Q: What does DFT (PBEsol) give for a Cl-on-S substitution in a sheet of molybdenum disulfide (1 out of 24) (remark: doubtful)?
A: The vacuum work function is 4.24 eV.

Q: What does PET-MAD-S 1.6 (machine-learned potential) give for TiMoW2Ge8 (Pm, No. 6)?
A: The formation energy per atom is -0.09 eV/atom.

Q: What does PET-OMAD-S (machine-learned potential) give for Ga2Te2S (Cc, No. 9)?
A: The formation energy per atom is -0.38 eV/atom.

Q: What does PET-MAD-S 1.6 (machine-learned potential) give for a neutral missing P atom (site 3 of 3) in α-zinc phosphide (P42/nmc, No. 137) (P-rich case, periodic cell with 40 atoms)?
A: The formation enthalpy is 2.65 eV.

Q: What does DFT (r2SCAN) give for the (001) surface of osbornite (titanium nitride) (thickness t = 6.3 Å)?
A: The vacuum work function is 2.79 eV.
Experimentally, TiN (Fm-3m) has a work function of 4.7 eV.

Task: estimate the PET-OMAD-S (machine-learned potential) result for Cs2ZnCdCl3Br3 (P3m1, No. 156).
Answer: formation energy per atom -1.46 eV/atom

Q: What does revPBE give for the (001) surface of cubic zirconium oxysulfide (thickness t = 11.4 Å)?
A: The E_vac − E_VBM is 4.61 eV.

Task: estimate the DFT (PBEsol) result for Na2TiMoO6 (R3, No. 146).
Answer: maximum zone-centre vibrational frequency of the computational cell 900.2 cm^-1

Q: What does rev-vdW-DF2 give for a neutral missing Ti atom in TiPt2Se6 (P-3m1, No. 164) (supercell size: 36 atoms) (remark: doubtful: the average over energy may be far from the value at the Fermi level itself, and can even change the other way)?
A: The electronic DOS in a window of about ±0.4 eV centered on the Fermi energy is 0.297 states/eV per atom.

Q: What does PET-OMat-S (machine-learned potential) give for the (110) surface of indium antimonide-I (thickness t = 13.7 Å)?
A: The γ_surf is 0.35 J/m^2.

Q: What does SCAN give for the (100) surface of NaFeAs (P4/nmm) (9.7 Å film) (remark: doubtful)?
A: The electronic DOS in a window of about ±0.2 eV centered on the Fermi energy is 0.794 states/eV per atom.

Task: estimate the DFT-LDA result for neutral He in an interstitial position in CuAu-type copper indium diselenide (32-atom simulation cell, with respect to the elemental phases) (remark: doubtful: it includes the strain energy of another functional's geometry).
Answer: formation enthalpy 0.44 eV

Q: What does rev-vdW-DF2 give for ZrSnS4 (P2/m, No. 10)?
A: The lattice parameter along the a axis is 5.840 Å, the lattice parameter b is 3.659 Å and the lattice parameter c is 6.433 Å.

Q: What does DFT (PBEsol) give for a Ga-on-Al substitution in InAlSb2 (P-4m2, No. 115) ((001)-oriented, in-plane biaxial strain of -2.25%, 1 of 8 sites doped)?
A: The substitution energy E_sub is 0.02 eV.

Q: What does PBE+D3(BJ) give for Bi2Sb2SeSTe4 (Cm, No. 8)?
A: The lattice parameter along the a axis is 19.59 Å, the lattice parameter b is 4.231 Å, the lattice parameter c is 7.330 Å, the crystallographic density D_x is 7.068 g/cc, the average nearest-neighbor distance is 2.951 Å and the lattice angle β of the conventional cell is 97.17 °.

Q: What does HSE06@PBE give for the (010) surface of InGaS3 (Cm, No. 8) (thickness t = 7.7 Å)?
A: The calculated minimum vertical band gap is 2.941 eV.
In experiments on bulk InGaS3 (P61), the band gap is 2.73 eV (imaging spectroscopic ellipsometry).

Task: estimate the DFT (r2SCAN) result for monoclinic InGaO3 (C2/m, No. 12) (remark: doubtful: it includes the strain energy of another functional's geometry).
Answer: formation energy per atom -1.99 eV/atom

Task: estimate the DFT (PBE) result for an Ir-on-Ru substitution in anduoite (ruthenium diarsenide) (1 out of 8) (remark: doubtful).
Answer: M_tot per cell 0.350 μB and maximum spin magnetic moment on a single atom 0.067 μB

Task: estimate the MACE-MPA-0 (machine-learned potential) result for rutile VO2 (P42/mnm).
Answer: atomic volume 10.3 Å3/atom
Measurements on VO2 (P42/mnm) find a volume of 9.77 Å³/atom (diffraction).

Task: estimate the DFT (r2SCAN) result for Si2Se3S (C2) (remark: doubtful: it includes the strain energy of another functional's geometry).
Answer: alloy formation enthalpy from the I-42d parent compounds SiS2 and SiSe2 5.420 meV atom⁻¹

Task: estimate the DFT-LDA result for the (100) surface of Mg3Zn2O5 (C2/m, No. 12) (thickness t = 13.0 Å).
Answer: EA 3.96 eV

Q: What does PBE0@PBE give for the (010) surface of Ga2AlNP2 (Cm) (3.7 Å film)?
A: The E_vac − E_VBM is 6.75 eV.

Q: What does DFT (r2SCAN) give for the (11-20) surface of anti-CdCl2-type cesium oxide (thickness t = 6.2 Å)?
A: The average nearest-neighbor distance is 2.658 Å, the film thickness t from the outermost nuclear positions is 4.407 Å and the min. internuclear distance is 2.578 Å.

Q: What does PBEsol+D3(BJ) give for HgTe (F-43m)?
A: The atomic volume is 33.3 Å3/atom.
As measured, it has a volume of 34.01 Å³/atom (diffraction).

Q: What does DFT (PBEsol) give for a neutral missing Be atom (site 2 of 3) in Be3Cu (C2/m, No. 12) (supercell size: 24 atoms)?
A: The electronic DOS in a window of about ±0.4 eV centered on the Fermi energy is 0.163 states/eV per atom.

Task: estimate the DFT (PBEsol) result for hexagonal close-packed zinc.
Answer: electronic DOS in a window of about ±0.2 eV centered on the Fermi energy 0.193 states/eV per atom and mean carrier speed at the Fermi energy 14.72 10⁵ m/s

Task: estimate the DFT-LDA result for a 2D sheet of SnPtS2Se2 (P2/m, No. 10) (1 ML).
Answer: cleaving energy 0.29 J/m^2

Q: What does DFT (PBEsol) give for BaSrRh4Ge4 (C2/m, No. 12)?
A: The incompressibility is 83 GPa.

Task: estimate the HSE06@PBE result for antimony trisulfide (C2/m, No. 12).
Answer: calculated bandgap energy 1.40 eV
Experimentally, Sb2S3 (Pnma) has a band gap of 1.78 eV (298 K, direct).

Task: estimate the DFT (PBEsol) result for a Bi-on-Si substitution (site 1 of 2) in Ta6Ni16Si7 G phase (1 out of 7) (remark: doubtful).
Answer: substitution energy E_sub 4.99 eV

Task: estimate the DFT (PBE) result for InGa2Al2PAs4 (Cm, No. 8).
Answer: atomic volume 24.1 Å3/atom

Q: What does rVV10 give for a sheet of C (Fmmm) (3 layers) (remark: doubtful)?
A: The cleaving energy is 0.49 J/m^2.